Cs2KIrO6 in Fm-3m, F_O, site fraction 1/24 | DFT (PBEsol) (remark: doubtful) | net spin magnetisation per cell: 0.250 Bohr magnetons | maximum atom-resolved spin moment: 0.085 Bohr magnetons
PtVMoSe6, ultrathin sheet | optB86b-vdW | work function φ: 5.53 eV
Bi3Sb5P6Se2 in Cm | DFT (r2SCAN) (remark: doubtful: it relaxed to a cell whose proportions differ from the given one's by over 8%) | mean atomic volume: 25.9 Å³ per atom
Hf3PtS4Se4 in Cm, V_Se[0] (site 3 of 4), pure-element reservoirs, 24-atom supercell | PET-OMAD-S+D3(BJ) (machine-learned potential) | formation enthalpy: 1.98 eV
SrCuZn3(1 0 0) surface in Cmcm, slab thickness = 12.0 Å | DFT (PBEsol) | work function φ: 3.62 eV
Mg2InSbO6 in R3 | PBEsol+D3(BJ) | one-third of the trace of the high-frequency dielectric tensor: 3.959 | static refractive index n(0) averaged over directions: 1.990
LuScS2Br2, sheet | DFT (PBEsol) (remark: doubtful) | CBM depth below vacuum: 4.55 eV
Co7Ni in Immm | DFT (PBEsol) | mean density of states in a window of roughly ±0.4 eV centred on E_F: 1.118 states/eV per atom | spin polarization near E_F: -62.48 % | maximum atom-resolved spin moment: 1.666 Bohr magnetons
Sc2Hf3N4 in P-3m1, Bi substituting for Hf (3-fold site), 1 in 12 | hybrid DFT (HSE06) | mean density of states in a window of roughly ±0.4 eV centred on E_F: 0.188 states/eV per atom
HgPo in P3121, Cd substituting for Hg, 16.7% Cd | DD-RSH-CAM | calculated largest eigenvalue gap in the neighborhood of the Fermi level: 0.613 eV | calculated gap between the highest occupied and lowest unoccupied levels: 0.613 eV
ZrSe2 (zirconium diselenide) in P63mc, ultrathin sheet, 1L | r²SCAN+rVV10 | VBM depth below vacuum: 5.99 eV [experimental value: ZrSe2 (P-3m1): ionisation energy 6.12 eV (single crystal, (001) face, photoemission)]
Be12Pd in I4/mmm, Cd_Pd, site fraction 1/4 | DFT (r2SCAN) | length of lattice vector a: 7.298 Å | lattice parameter c: 4.218 Å | average distance from the dopant site to its 20 nearest neighbors: 2.731 Å | ΔV_atom/V_atom: 2.024 %
Ta2NbMo3 in P4/mmm | r²SCAN+SOC | mean density of states in a window of roughly ±0.2 eV centred on E_F: 0.635 states/eV per atom
Ti2Ge, (10-10)-oriented film, ~12 Å thick, outermost Ti replaced by Ni | hybrid DFT (HSE06) (remark: doubtful: this k-mesh is coarse for a metal) | work function φ: 5.06 eV
Sc3NiIn2 in P4/mmm | WC (remark: doubtful: a missing or small moment may come from starting with too little spin, or none) | maximum atom-resolved spin moment: 0.000 Bohr magnetons
FrCuO(1 0 0) surface in Cmcm, slab thickness = 15.2 Å | MS0 | VBM depth below vacuum: 2.38 eV
ordered Mg0.625Zn0.375 in C2/m | LDA (VWN) (remark: doubtful) | mean density of states in a window of roughly ±0.4 eV centred on E_F: 0.325 states/eV per atom
ordered In0.6Al0.4As0.8Sb0.2(0 1 0) surface in Imm2, slab thickness = 6.4 Å | r²SCAN+D3(BJ) | VBM depth below vacuum: 4.84 eV
Sn5Ge3Si6 in P1 | DFT (r2SCAN) | length of lattice vector a: 4.163 Å | lattice parameter b: 7.177 Å | lattice parameter c: 12.51 Å
RhPd5(0 1 0) surface in Cmmm, slab thickness = 11.6 Å | DFT (PBEsol) | calculated band gap E_g: 0.00 eV
Sc2Rh3Ga(10-10) surface in P-3m1, slab thickness = 3.8 Å | vdW-DF2 | mean density of states in a window of roughly ±0.2 eV centred on E_F: 0.424 states/eV per atom
Ta2Mo5(0 0 1) surface in I4/mmm, slab thickness = 11.1 Å | SOGGA | work function φ: 3.96 eV
D022 VPt3 in I4/mmm, Hf_V, site fraction 1/9 | DFT (r2SCAN) | length of lattice vector a: 3.877 Å | lattice parameter c: 7.934 Å | average distance from the dopant site to its 12 nearest neighbors: 2.799 Å | ΔV_atom/V_atom: 1.169 %
Li2BaMg2Si2 in R-3m | BLYP | mean density of states in a window of roughly ±0.2 eV centred on E_F: 0.106 states/eV per atom